ordered Ga<sub>0.5</sub>In<sub>0.5</sub>N in P4/mmm by GGA-PBEsol => calculated density 7.883 g/cc, average nearest-neighbour interatomic distance 2.234 Å, a 3.166 Å, c-axis lattice parameter 4.468 Å, Ga-site bond length averaged over the 6 nearest neighbours 2.237 Å
rock-salt LaN in Fm-3m by GGA-PBEsol => calculated density 7.020 g/cc, average nearest-neighbour interatomic distance 2.625 Å, a 5.250 Å, N-site bond length averaged over the 6 nearest neighbours 2.625 Å; vs experiment: density = 6.73 g/cm³ (cubic, 298 K), a = 5.3 Å (NaCl type)
HfZrSi2O8 in I-4 by GGA-PBEsol => calculated density 6.481 g/cc, average nearest-neighbour interatomic distance 1.739 Å, a 4.726 Å, c-axis lattice parameter 10.41 Å, Si-site bond length averaged over the 4 nearest neighbours 1.660 Å
Cu by GGA-PBE => calculated density 8.899 g/cc, average nearest-neighbour interatomic distance 2.560 Å, a 3.620 Å, Cu-site bond length averaged over the 12 nearest neighbours 2.560 Å; vs experiment: density = 8.96 g/cm³ (cubic, 298 K), a = 3.61 Å (cubic)
CuGaOSe in P3m1 by GGA-PBEsol => calculated density 5.877 g/cc, average nearest-neighbour interatomic distance 2.127 Å, a 3.515 Å, c-axis lattice parameter 6.026 Å, Se-site bond length averaged over the 4 nearest neighbours 2.337 Å
TiBiRu<sub>2</sub>O<sub>6</sub> in R3 by GGA-PBEsol => calculated density 8.003 g/cc, average nearest-neighbour interatomic distance 2.008 Å, a 5.129 Å, c-axis lattice parameter 15.16 Å, Ru-site bond length averaged over the 6 nearest neighbours 2.077 Å
simple cubic Sn by GGA-PBE => calculated density 6.689 g/cc, average nearest-neighbour interatomic distance 3.089 Å, a 3.089 Å, Sn-site bond length averaged over the 3 nearest neighbours 3.089 Å; vs experiment: Sn (white tin, I41/amd): density = 7.29 g/cm³ (288 K)
MoAs in P6<sub>3</sub>/mmc by GGA-PBE => calculated density 8.657 g/cc, average nearest-neighbour interatomic distance 2.567 Å, a 3.347 Å, c-axis lattice parameter 6.758 Å, As-site bond length averaged over the 6 nearest neighbours 2.567 Å
Mg<sub>6</sub>GeZnSe<sub>8</sub> in C2/m by GGA-PBE => calculated density 4.526 g/cc, average nearest-neighbour interatomic distance 2.741 Å, a 13.52 Å, lattice parameter b 7.795 Å, c-axis lattice parameter 6.761 Å, lattice parameter β (conventional cell) 109.5 deg
TlGaSb<sub>2</sub> in P4/mmm by GGA-PBEsol => calculated density 8.486 g/cc, average nearest-neighbour interatomic distance 3.068 Å, a 3.792 Å, c-axis lattice parameter 7.043 Å, Sb-site bond length averaged over the 13 nearest neighbours 3.372 Å
BaSrNb2O6 in P4/mmm by GGA-PBEsol => calculated density 6.345 g/cc, average nearest-neighbour interatomic distance 2.189 Å, a 5.728 Å, c-axis lattice parameter 4.041 Å, Nb-site bond length averaged over the 6 nearest neighbours 2.024 Å
cubic KBH<sub>4</sub> in F-43m, +1% [110] uniaxial strain by GGA-PBE => calculated density 1.181 g/cc, average nearest-neighbour interatomic distance 1.496 Å, shortest B–neighbor distance in the first coordination shell 1.230 Å, maximum first-shell bond length around boron 1.230 Å, mean transverse strain ε<sub>trans</sub> -0.254 %; vs experiment: unstrained KBH4 (cubic, F-43m): density = 1.178 g/cm³
ordered Hf<sub>0.25</sub>Zr<sub>0.75</sub>O<sub>2</sub> in C2/m by GGA-PBEsol => calculated density 6.366 g/cc, average nearest-neighbour interatomic distance 2.090 Å, a 9.682 Å, lattice parameter b 6.458 Å, c-axis lattice parameter 4.841 Å, lattice parameter β (conventional cell) 90.07 deg
Pt<sub>2</sub>Co<sub>3</sub>AgAl<sub>6</sub> in P-3m1 by GGA-PBE => calculated density 8.593 g/cc, average nearest-neighbour interatomic distance 2.572 Å, a 4.231 Å, c-axis lattice parameter 10.43 Å, Pt-site bond length averaged over the 8 nearest neighbours 2.588 Å
NiCoPtAl<sub>3</sub> in P4mm by GGA-PBE => calculated density 8.503 g/cc, average nearest-neighbour interatomic distance 2.523 Å, a 2.873 Å, c-axis lattice parameter 9.316 Å, Ni-site bond length averaged over the 14 nearest neighbours 2.693 Å
Ca<sub>2</sub>SrSnF<sub>8</sub> in P4mm by PBE+D3(BJ) => calculated density 3.928 g/cc, average nearest-neighbour interatomic distance 2.246 Å, a 4.403 Å, c-axis lattice parameter 9.564 Å, Sr-site bond length averaged over the 5 nearest neighbours 2.332 Å
In6O in R-3m by r²SCAN => calculated density 5.459 g/cc, average nearest-neighbour interatomic distance 2.377 Å, a 8.341 Å, c-axis lattice parameter 21.35 Å, mean first-shell distance ⟨R⟩ for the In site 2.849 Å
cubic perovskite BaZrO<sub>3</sub> by LDA => calculated density 6.410 g/cc, average nearest-neighbour interatomic distance 2.249 Å, a 4.153 Å, mean first-shell distance ⟨R⟩ for the Ba site 2.937 Å; vs experiment: density = 6.26 g/cm³ (cubic, theoretical density), a = 4.192 Å (cubic perovskite, powder, 300 K, X-ray diffraction)
LuNi2 Laves phase in Fd-3m, +1.6% uniaxial strain along [001] by GGA-PBE => calculated density 10.87 g/cc, average nearest-neighbour interatomic distance 2.636 Å, shortest Lu–neighbor distance in the first coordination shell 2.926 Å, maximum first-shell bond length around lutetium 3.073 Å, mean transverse strain ε<sub>trans</sub> -0.547 %
Sr2HfNbO6 in #123 by GGA-PBEsol => calculated density 6.743 g/cc, average nearest-neighbour interatomic distance 2.187 Å, a 4.056 Å, c-axis lattice parameter 8.124 Å, Nb-site bond length averaged over the 6 nearest neighbours 2.021 Å
Ta2Se5 in Pmm2 by GGA-PBEsol => calculated density 7.040 g/cc, average nearest-neighbour interatomic distance 2.458 Å, a 4.874 Å, lattice parameter b 9.266 Å, c-axis lattice parameter 7.905 Å, mean first-shell distance ⟨R⟩ for the Se site 2.529 Å
Ga2InN2As in P3m1, at 6 GPa by GGA-PBEsol => calculated density 6.714 g/cc, average nearest-neighbour interatomic distance 2.041 Å, N-site bond length averaged over the 4 nearest neighbours 1.939 Å
Cd<sub>6</sub>S<sub>5</sub>Se in P3m1 by GGA-PBEsol => calculated density 4.986 g/cc, average nearest-neighbour interatomic distance 2.534 Å, a 4.156 Å, c-axis lattice parameter 20.35 Å, Cd-site bond length averaged over the 4 nearest neighbours 2.545 Å
MgTe in P63mc by GGA-PBEsol => calculated density 3.785 g/cc, average nearest-neighbour interatomic distance 2.786 Å, a 4.553 Å, c-axis lattice parameter 22.27 Å, Mg-site bond length averaged over the 4 nearest neighbours 2.787 Å; vs experiment: MgTe (wurtzite, P63mc): density = 3.86 g/cm³ (calculated density)